PBE run on tetragonal AlLa2O6Ru (P4/mmm) finished: formation enthalpy = -2.65 eV per atom
PET-OMat-S (machine-learned potential) run on hexagonal GaN (P-6m2) (remark: doubtful: it includes the strain energy of another functional's geometry) finished: formation enthalpy = 0.39 eV per atom [experiment: GaN (P63mc): formation enthalpy -160 kJ/mol (298 K, thermochemical tables)]
WC run on LiTaO3 (Cmcm) (remark: doubtful: it includes the strain energy of another functional's geometry) finished: formation enthalpy = -2.65 eV per atom [experiment: LiTaO3 (hexagonal, R3c): formation enthalpy -1419.2 kJ/mol, or -2.9418 eV/atom (298 K)]
r²SCAN run on B3Sb2As (Imm2) finished: formation enthalpy = 0.22 eV per atom
AM05 run on monoclinic Al3GaO12Zn6 (Cm) (remark: doubtful: it includes the strain energy of another functional's geometry) finished: formation enthalpy = -2.06 eV per atom
PBE run on orthorhombic GeO4Sn (Cmmm) finished: formation enthalpy = -1.42 eV per atom
PBE run on Ta2SiGe (Pmmm) finished: formation enthalpy = -0.13 eV per atom
PBEsol run on rhombohedral Al3Ga4Sb7 (R3m) finished: formation enthalpy = -0.11 eV per atom
PBE run on rock-salt NZr finished: formation enthalpy = -1.76 eV per atom [experiment: formation enthalpy -1.89 eV/atom (298 K)]
r²SCAN run on hexagonal CeCu2LaSn2 (P-6m2) (remark: doubtful: it includes the strain energy of another functional's geometry) finished: formation enthalpy = -0.59 eV per atom
PET-OMat-S (machine-learned potential) run on monoclinic Ge2Si4W3 (Cm) finished: formation enthalpy = -0.17 eV per atom
LDA run on Li2TaNbO6 (C2) finished: formation enthalpy = -2.88 eV per atom
PET-OMAD-S (machine-learned potential) run on trigonal C2N2Ta3V (P3m1) finished: formation enthalpy = -0.82 eV per atom
PET-MAD-S 1.6 (machine-learned potential) run on trigonal PtSnTe4 (P-3m1) (remark: doubtful: it includes the strain energy of another functional's geometry) finished: formation enthalpy = -0.29 eV per atom
LDA run on InAl2Sb2As (Imm2) finished: formation enthalpy = -0.18 eV per atom
PBE run on monoclinic IrNiPt2Si4 (Pm) (remark: doubtful: it includes the strain energy of another functional's geometry) finished: formation enthalpy = -0.63 eV per atom